formula & space group & system & theory & remark & result & measured \\
\hline
MoReS4 & P-6m2 & - & rVV10 & - & formation energy from the elements -0.7 eV per atom & - \\
ReWS$_2$Se$_2$ & P3m1 & - & r2SCAN+rVV10 & - & mean density of states in a window of roughly ±0.2 eV centred on E$_F$ 0.598 states/eV per atom & - \\
ZnHgSe$_2$ & P3m1 & P3m1 configuration, 38% heteroatomic pairs & hybrid DFT (HSE06) & - & computed E$_g$ 0.6 eV & - \\
orthorhombic ZnGeN2 & Pna21 & +3% uniaxial strain along [010] & DFT (PBE) & - & reciprocal of the direction-averaged inverse hole effective mass 0.432 mₑ; energy relative to the unstrained structure 7.368 meV per atom; applied uniaxial stress (σ > 0 for tension) 6.787 GPa & - \\
B2 YMg & Pm-3m & - & DFT (PBEsol) & - & mean density of states in a window of roughly ±0.2 eV centred on E$_F$ 1.247 states/eV per atom; avg. Fermi velocity v$_F$ 2.860 10⁵ m/s & - \\
ZrHfN$_2$ & P-6m2 & (0001) in-plane biaxial strain of +2.4%, no out-of-plane cell relaxation & DFT (PBE) & - & avg. NN distance r$_{NN}$ 2.314 Å; distance from hafnium to the closest atom in its first coordination shell 2.307 Å; longest Hf bond length in the first coordination shell 2.307 Å & - \\
NbSi7C8 & Cm & - & TPSS & - & mean density of states in a window of roughly ±0.4 eV centred on E$_F$ 0.181 states/eV per atom & - \\
In$_2$SeS & R3m & - & PBE+D3 & without LO-TO splitting & highest optical phonon frequency at Γ 262 cm⁻¹ & - \\
zinc-blende ZnSe & F-43m & +1% biaxial strain in the (111) plane & SevenNet-0 (machine-learned potential) & - & cell volume per atom 24 A^3/atom & unstrained ZnSe (F-43m): volume = 22.55 Å³/atom (diffraction) \\
yttrium(III) oxide & Pbcn & - & DFT (PBE) & - & electron effective mass 1.22 mₑ & - \\
CuInPI & I212121 & - & DFT (PBE) & doubtful: the gap is so narrow that the bands may be inverted & reciprocal of the direction-averaged inverse hole effective mass 0.182 mₑ & - \\
ferrosoferric oxide & Fd-3m & - & TPSS & not the ground state & computed E$_g$ 0.0 eV & - \\
orthorhombic SiS2 & Ibam & +2.4% biaxial strain in the (001) plane & DFT (LDA) & - & electron effective mass 0.88 mₑ & - \\
GeSnO3 & Amm2 & - & HSE06@PBE & - & computed E$_g$ 2.0 eV & - \\
zirconium orthogermanate & I-4m2 & +4.5% equibiaxial strain in (110) & MACE-MPA-0+D3(BJ) (machine-learned potential) & - & cell volume per atom 13 A^3/atom & unstrained ZrGeO4 (I41/a): volume = 10.41 Å³/atom (diffraction) \\
Al$_6$Pt$_3$Ti & Amm2 & at p = 5 GPa & PET-OMat-S (machine-learned potential) & - & cell volume per atom 15 A^3/atom & - \\